With HSE12s, we obtain for W₂InScO₈ (space group P3̄m1) a theoretical direct gap Eg,dir of 4.920 eV. Calculations on LiO (space group P4₂/mnm) (-3% (001) biaxial strain, out-of-plane dimension fixed) with RS-DDH yield a theoretical direct gap Eg,dir of 8.083 eV. Experimentally, unstrained LiO (P63/mmc) has an optical gap of 3.0 eV (powder, 295 K, UV/Vis diffuse reflectance). With DFT (r2SCAN), we obtain for InAl3P4 (space group R3m) a theoretical band-gap energy of 1.49 eV. With DFT (LDA), we obtain for hcp Pd (space group P6₃/mmc) an incompressibility of 224 GPa. As measured, Pd (Fm-3m) has a bulk modulus of 180.8 GPa (300 K).